LaFeO3 [R-3c], at 8 GPa by DFT (PBEsol) => V/N 10.7 A^3/atom; vs lab value: LaFeO3 (Pnma) at ambient pressure: volume = 12.14 Å³/atom (275 K, diffraction)
trigonal GeSi3 [No. 164] by r2SCAN meta-GGA => calculated E_g 0.59 eV
HfNb3Si4 [Pm] by DFT (PBEsol) => V/N 15.5 A^3/atom
trigonal SnMn2CdO6 [No. 164] by DFT (PBEsol) => density 6.163 g/cm^3, average nearest-neighbor distance 1.951 Å, cell length a 3.429 Å, lattice parameter c 11.56 Å, avg. NN distance at the Sn site (8 neighbors) 2.273 Å
orthorhombic Ti3Sr2BaO9 [No. 65] by r2SCAN meta-GGA => calculated E_g 2.22 eV
trigonal SbVS4 [No. 156] by PBE+D3(BJ) => cell length a 3.468 Å, lattice parameter c 11.45 Å, density 4.190 g/cm^3, average nearest-neighbor distance 2.495 Å, smallest first-neighbour distance of antimony 2.585 Å, first-shell Sb bond distance (max.) 2.586 Å
orthorhombic Nb2TaN3 [No. 65] by DFT (PBEsol) => V/N 10.5 A^3/atom
trigonal VNb4ZrN6 [No. 156] by DFT (PBEsol) => density of states N(E) averaged over approximately E_F ± 0.4 eV 0.530 states/eV per atom
triclinic ZnHg3CdMgTe6 [No. 1], ε = +3.6% along [010], all other strain components zero by PET-OMAD-S (machine-learned potential) => strain energy per atom 7.680 meV atom⁻¹, σ_uniaxial (tensile > 0) 2.002 GPa
monoclinic Mo4Ti4C5 [No. 8], under biaxial strain of +2% in the (010) plane, other dimensions fixed by DFT (PBE) => average nearest-neighbor distance 2.110 Å, smallest first-neighbour distance of carbon 2.084 Å, first-shell C bond distance (max.) 2.210 Å
tetragonal BiInCs2Cl6 [No. 123] by PW91 (remark: doubtful) => density of states N(E) averaged over approximately E_F ± 0.2 eV 0.168 states/eV per atom
orthorhombic NiCoW2 [No. 47] by DFT (PBE) => V/N 13.3 A^3/atom
Ga3AlP3Sb [P3m1], +3% biaxial strain in the (10-10) plane, other dimensions held by GFN1-xTB (tight binding) => strain energy per atom 19.82 meV atom⁻¹, mean biaxial stress (tension positive) 4.244 GPa
Sn2ZnTe3 [P-3m1] by PET-MAD-S 1.6 (machine-learned potential) => bulk elastic modulus 43 GPa
tetragonal TiPbO2S [No. 123] by MACE-MPA-0 (machine-learned potential) => bulk elastic modulus 110 GPa
hexagonal Sc2Ca2CAs2 [No. 187], +2.4% uniaxial deformation along [0001] by DFT (PBEsol) => lowest zone-center optical phonon frequency (negative if imaginary) 75.72 cm^-1